First-principles data

| Crystal | Space group | Case | Theory | Remark | Result | measured |
|---|---|---|---|---|---|---|
| CuB3SeS3 | C2/m | - | r2SCAN, harmonic | - | softest optical mode frequency at the Γ point (r2SCAN, negative for an unstable mode) 76 cm⁻¹; r2SCAN wavenumber of the highest optical mode at Γ excluding the non-analytical term 976 cm⁻¹; lowest r2SCAN phonon frequency at zone-boundary points q = G/2 (negative if imaginary) 50 cm⁻¹; largest-magnitude imaginary frequency in the r2SCAN phonon spectrum (shown as negative, 0 if none) 0 cm⁻¹; highest r2SCAN phonon frequency 980 cm⁻¹; mean vibrational frequency from the r²SCAN functional 397 cm⁻¹ | - |
| Au3PbRbSi2Te6 | P312 | - | r2SCAN+rVV10, harmonic | - | softest optical mode frequency at the Γ point (r2SCAN, negative for an unstable mode) -10 cm⁻¹; r2SCAN wavenumber of the highest optical mode at Γ excluding the non-analytical term 459 cm⁻¹; lowest r2SCAN phonon frequency at zone-boundary points q = G/2 (negative if imaginary) 7 cm⁻¹; largest-magnitude imaginary frequency in the r2SCAN phonon spectrum (shown as negative, 0 if none) -10 cm⁻¹; highest r2SCAN phonon frequency 459 cm⁻¹ | - |
| C5TaV4 | I4/m | - | r2SCAN, harmonic | - | softest optical mode frequency at the Γ point (r2SCAN, negative for an unstable mode) 187 cm⁻¹; r2SCAN wavenumber of the highest optical mode at Γ excluding the non-analytical term 736 cm⁻¹; lowest r2SCAN phonon frequency at zone-boundary points q = G/2 (negative if imaginary) -76 cm⁻¹; largest-magnitude imaginary frequency in the r2SCAN phonon spectrum (shown as negative, 0 if none) -76 cm⁻¹; highest r2SCAN phonon frequency 838 cm⁻¹ | - |
| ZnTiN2 | Pna21 | element: Zn | r2SCAN, harmonic | - | softest optical mode frequency at the Γ point (r2SCAN, negative for an unstable mode) 124 cm⁻¹; r2SCAN wavenumber of the highest optical mode at Γ excluding the non-analytical term 770 cm⁻¹; lowest r2SCAN phonon frequency at zone-boundary points q = G/2 (negative if imaginary) 87 cm⁻¹; largest-magnitude imaginary frequency in the r2SCAN phonon spectrum (shown as negative, 0 if none) 0 cm⁻¹; highest r2SCAN phonon frequency 821 cm⁻¹; mean vibrational frequency from the r²SCAN functional 389 cm⁻¹ | - |
| OsSb2 | Pnnm | element: Sb | r2SCAN+rVV10, harmonic | - | softest optical mode frequency at the Γ point (r2SCAN, negative for an unstable mode) 99 cm⁻¹; r2SCAN wavenumber of the highest optical mode at Γ excluding the non-analytical term 235 cm⁻¹; lowest r2SCAN phonon frequency at zone-boundary points q = G/2 (negative if imaginary) 59 cm⁻¹; largest-magnitude imaginary frequency in the r2SCAN phonon spectrum (shown as negative, 0 if none) 0 cm⁻¹; highest r2SCAN phonon frequency 243 cm⁻¹; mean vibrational frequency from the r²SCAN functional 158 cm⁻¹ | - |
| MgO | P63/mmc | - | r2SCAN, harmonic | - | softest optical mode frequency at the Γ point (r2SCAN, negative for an unstable mode) 76 cm⁻¹; r2SCAN wavenumber of the highest optical mode at Γ excluding the non-analytical term 718 cm⁻¹; lowest r2SCAN phonon frequency at zone-boundary points q = G/2 (negative if imaginary) 44 cm⁻¹; largest-magnitude imaginary frequency in the r2SCAN phonon spectrum (shown as negative, 0 if none) 0 cm⁻¹; highest r2SCAN phonon frequency 720 cm⁻¹; mean vibrational frequency from the r²SCAN functional 400 cm⁻¹ | MgO (rocksalt, Fm-3m): highest zone-centre phonon 396 cm⁻¹ (single crystal, 300 K, infrared spectroscopic ellipsometry) |
| IrSb2 | P21/c | element: Sb | r2SCAN+rVV10, harmonic | - | softest optical mode frequency at the Γ point (r2SCAN, negative for an unstable mode) 74 cm⁻¹; r2SCAN wavenumber of the highest optical mode at Γ excluding the non-analytical term 237 cm⁻¹; lowest r2SCAN phonon frequency at zone-boundary points q = G/2 (negative if imaginary) 51 cm⁻¹; largest-magnitude imaginary frequency in the r2SCAN phonon spectrum (shown as negative, 0 if none) 0 cm⁻¹; highest r2SCAN phonon frequency 239 cm⁻¹; mean vibrational frequency from the r²SCAN functional 154 cm⁻¹ | - |
| InSBr | Pbca | - | r2SCAN+rVV10, harmonic | relaxed again to a c axis 18% shorter than its try's | softest optical mode frequency at the Γ point (r2SCAN, negative for an unstable mode) 21 cm⁻¹; r2SCAN wavenumber of the highest optical mode at Γ excluding the non-analytical term 327 cm⁻¹; lowest r2SCAN phonon frequency at zone-boundary points q = G/2 (negative if imaginary) 13 cm⁻¹; largest-magnitude imaginary frequency in the r2SCAN phonon spectrum (shown as negative, 0 if none) 0 cm⁻¹; highest r2SCAN phonon frequency 330 cm⁻¹; mean vibrational frequency from the r²SCAN functional 158 cm⁻¹ | - |
| ordered Na1.5Li0.5BeF4 | C2/c | - | r2SCAN, harmonic | - | softest optical mode frequency at the Γ point (r2SCAN, negative for an unstable mode) 53 cm⁻¹; r2SCAN wavenumber of the highest optical mode at Γ excluding the non-analytical term 929 cm⁻¹; lowest r2SCAN phonon frequency at zone-boundary points q = G/2 (negative if imaginary) 34 cm⁻¹; largest-magnitude imaginary frequency in the r2SCAN phonon spectrum (shown as negative, 0 if none) 0 cm⁻¹; highest r2SCAN phonon frequency 966 cm⁻¹; mean vibrational frequency from the r²SCAN functional 336 cm⁻¹ | - |
| IrRh3Sc4 | Im-3m | - | r2SCAN, harmonic | - | softest optical mode frequency at the Γ point (r2SCAN, negative for an unstable mode) 121 cm⁻¹; r2SCAN wavenumber of the highest optical mode at Γ excluding the non-analytical term 273 cm⁻¹; lowest r2SCAN phonon frequency at zone-boundary points q = G/2 (negative if imaginary) 84 cm⁻¹; largest-magnitude imaginary frequency in the r2SCAN phonon spectrum (shown as negative, 0 if none) 0 cm⁻¹; highest r2SCAN phonon frequency 345 cm⁻¹; mean vibrational frequency from the r²SCAN functional 179 cm⁻¹ | - |
| LuGaO3 | P63cm | - | r2SCAN, harmonic | - | softest optical mode frequency at the Γ point (r2SCAN, negative for an unstable mode) 76 cm⁻¹; r2SCAN wavenumber of the highest optical mode at Γ excluding the non-analytical term 720 cm⁻¹; lowest r2SCAN phonon frequency at zone-boundary points q = G/2 (negative if imaginary) 50 cm⁻¹; largest-magnitude imaginary frequency in the r2SCAN phonon spectrum (shown as negative, 0 if none) 0 cm⁻¹; highest r2SCAN phonon frequency 720 cm⁻¹; mean vibrational frequency from the r²SCAN functional 347 cm⁻¹ | - |
| AgBi3O6 | P21/c | - | r2SCAN, harmonic | - | softest optical mode frequency at the Γ point (r2SCAN, negative for an unstable mode) 35 cm⁻¹; r2SCAN wavenumber of the highest optical mode at Γ excluding the non-analytical term 548 cm⁻¹; lowest r2SCAN phonon frequency at zone-boundary points q = G/2 (negative if imaginary) 27 cm⁻¹; largest-magnitude imaginary frequency in the r2SCAN phonon spectrum (shown as negative, 0 if none) 0 cm⁻¹; highest r2SCAN phonon frequency 585 cm⁻¹; mean vibrational frequency from the r²SCAN functional 248 cm⁻¹ | - |
| alpha-P3N5 | C2/c | - | r2SCAN, harmonic | - | softest optical mode frequency at the Γ point (r2SCAN, negative for an unstable mode) 58 cm⁻¹; r2SCAN wavenumber of the highest optical mode at Γ excluding the non-analytical term 1406 cm⁻¹; lowest r2SCAN phonon frequency at zone-boundary points q = G/2 (negative if imaginary) 50 cm⁻¹; largest-magnitude imaginary frequency in the r2SCAN phonon spectrum (shown as negative, 0 if none) 0 cm⁻¹; highest r2SCAN phonon frequency 1537 cm⁻¹; mean vibrational frequency from the r²SCAN functional 640 cm⁻¹ | - |
| In2MoSe10Ta4 | P-3m1 | - | r2SCAN+rVV10, harmonic | - | softest optical mode frequency at the Γ point (r2SCAN, negative for an unstable mode) 4 cm⁻¹; r2SCAN wavenumber of the highest optical mode at Γ excluding the non-analytical term 290 cm⁻¹; lowest r2SCAN phonon frequency at zone-boundary points q = G/2 (negative if imaginary) -287 cm⁻¹; frequency of the most unstable phonon mode in r2SCAN with van der Waals corrections (negative, or 0 if none is unstable) -287 cm⁻¹; highest r2SCAN phonon frequency 290 cm⁻¹ | - |
| Cu2S4SbTl | Ama2 | element: Tl | r2SCAN, harmonic | - | softest optical mode frequency at the Γ point (r2SCAN, negative for an unstable mode) 31 cm⁻¹; r2SCAN wavenumber of the highest optical mode at Γ excluding the non-analytical term 351 cm⁻¹; lowest r2SCAN phonon frequency at zone-boundary points q = G/2 (negative if imaginary) 24 cm⁻¹; largest-magnitude imaginary frequency in the r2SCAN phonon spectrum (shown as negative, 0 if none) 0 cm⁻¹; highest r2SCAN phonon frequency 354 cm⁻¹; mean vibrational frequency from the r²SCAN functional 160 cm⁻¹ | - |
| N7Sc6Zr2 | Fm-3m | element: Zr | r2SCAN, harmonic | - | softest optical mode frequency at the Γ point (r2SCAN, negative for an unstable mode) 176 cm⁻¹; r2SCAN wavenumber of the highest optical mode at Γ excluding the non-analytical term 634 cm⁻¹; lowest r2SCAN phonon frequency at zone-boundary points q = G/2 (negative if imaginary) 137 cm⁻¹; largest-magnitude imaginary frequency in the r2SCAN phonon spectrum (shown as negative, 0 if none) 0 cm⁻¹; highest r2SCAN phonon frequency 634 cm⁻¹; mean vibrational frequency from the r²SCAN functional 359 cm⁻¹ | - |
| Ca5RhSm2 | R-3m | - | r2SCAN+rVV10, harmonic | - | softest optical mode frequency at the Γ point (r2SCAN, negative for an unstable mode) 14 cm⁻¹; r2SCAN wavenumber of the highest optical mode at Γ excluding the non-analytical term 159 cm⁻¹; lowest r2SCAN phonon frequency at zone-boundary points q = G/2 (negative if imaginary) 5 cm⁻¹; largest-magnitude imaginary frequency in the r2SCAN phonon spectrum (shown as negative, 0 if none) 0 cm⁻¹; highest r2SCAN phonon frequency 171 cm⁻¹; mean vibrational frequency from the r²SCAN functional 107 cm⁻¹ | - |
| LiGa4GeO8 | F-43m | - | r2SCAN, harmonic | - | softest optical mode frequency at the Γ point (r2SCAN, negative for an unstable mode) 119 cm⁻¹; r2SCAN wavenumber of the highest optical mode at Γ excluding the non-analytical term 649 cm⁻¹; lowest r2SCAN phonon frequency at zone-boundary points q = G/2 (negative if imaginary) -547 cm⁻¹; largest-magnitude imaginary frequency in the r2SCAN phonon spectrum (shown as negative, 0 if none) -547 cm⁻¹; highest r2SCAN phonon frequency 656 cm⁻¹ | - |
| Cs4GaAlBi4 | P21/m | element: Cs | r2SCAN, harmonic | - | softest optical mode frequency at the Γ point (r2SCAN, negative for an unstable mode) 22 cm⁻¹; r2SCAN wavenumber of the highest optical mode at Γ excluding the non-analytical term 325 cm⁻¹; lowest r2SCAN phonon frequency at zone-boundary points q = G/2 (negative if imaginary) 13 cm⁻¹; largest-magnitude imaginary frequency in the r2SCAN phonon spectrum (shown as negative, 0 if none) 0 cm⁻¹; highest r2SCAN phonon frequency 326 cm⁻¹; mean vibrational frequency from the r²SCAN functional 83 cm⁻¹ | - |
| ScSbO4 | I-4m2 | - | r2SCAN, harmonic | - | softest optical mode frequency at the Γ point (r2SCAN, negative for an unstable mode) 179 cm⁻¹; r2SCAN wavenumber of the highest optical mode at Γ excluding the non-analytical term 743 cm⁻¹; lowest r2SCAN phonon frequency at zone-boundary points q = G/2 (negative if imaginary) 63 cm⁻¹; largest-magnitude imaginary frequency in the r2SCAN phonon spectrum (shown as negative, 0 if none) 0 cm⁻¹; highest r2SCAN phonon frequency 811 cm⁻¹; mean vibrational frequency from the r²SCAN functional 396 cm⁻¹ | - |
| GaPt | Pnma | - | r2SCAN, harmonic | - | softest optical mode frequency at the Γ point (r2SCAN, negative for an unstable mode) 27 cm⁻¹; r2SCAN wavenumber of the highest optical mode at Γ excluding the non-analytical term 222 cm⁻¹; lowest r2SCAN phonon frequency at zone-boundary points q = G/2 (negative if imaginary) 12 cm⁻¹; largest-magnitude imaginary frequency in the r2SCAN phonon spectrum (shown as negative, 0 if none) 0 cm⁻¹; highest r2SCAN phonon frequency 222 cm⁻¹; mean vibrational frequency from the r²SCAN functional 136 cm⁻¹ | - |
| B8O3Sc7 | P-3m1 | - | r2SCAN, harmonic | - | softest optical mode frequency at the Γ point (r2SCAN, negative for an unstable mode) 90 cm⁻¹; r2SCAN wavenumber of the highest optical mode at Γ excluding the non-analytical term 828 cm⁻¹; lowest r2SCAN phonon frequency at zone-boundary points q = G/2 (negative if imaginary) 46 cm⁻¹; largest-magnitude imaginary frequency in the r2SCAN phonon spectrum (shown as negative, 0 if none) 0 cm⁻¹; highest r2SCAN phonon frequency 828 cm⁻¹; mean vibrational frequency from the r²SCAN functional 444 cm⁻¹ | - |